DFT results

* Ge7 Sn5 in C2, No. 5: HSE06 theoretical energy gap 0.32 eV
* C6 Ge1 Si5 in P3m1, No. 156: optB88-vdW theoretical energy gap 1.94 eV
* Nb2P5 in Pnma, -1% biaxial strain in the (001) plane: PBE theoretical energy gap 0.00 eV; vs measured: unstrained Nb2P5 (Pnma): band gap = 0 eV (a metal, no gap)
* Au1 O2 Rb1 in Cmcm, No. 63, +1.6% biaxial strain in the (001) plane: revPBE theoretical energy gap 1.30 eV
* YNbO4 (yttrium niobate) in P-4m2, No. 115: GW (G₀W₀@LDA) theoretical energy gap 2.93 eV; vs measured: YNbO4 (monoclinic fergusonite, C2/c): band gap = 4.56 eV (powder, 300 K, diffuse reflectance)
* Ge3 Pb1 Te4 in Pm, No. 6: r2SCAN theoretical energy gap 0.30 eV
* ScAlO3 (scandium aluminate) in R3c, No. 161, at 5 GPa: LDA theoretical energy gap 4.69 eV
* Ag3 Co1 in Imm2, No. 44: WC theoretical energy gap 0.00 eV
* Ge5 N8 Si1 in Pm, No. 6, -1.5% uniaxial strain along [010], other dimensions held: PBEsol theoretical energy gap 2.61 eV
* Ga1 In1 N4 Y2 in P-42m, No. 111: HSE06 theoretical energy gap 1.60 eV
* Mo1 N2 W1 in P3m1, No. 156, +2% biaxial strain in the (10-10) plane, other dimensions held: PBE theoretical energy gap 0.00 eV
* Al6 Ga1 Sb7 in I-4m2, No. 119: PBE theoretical energy gap 0.98 eV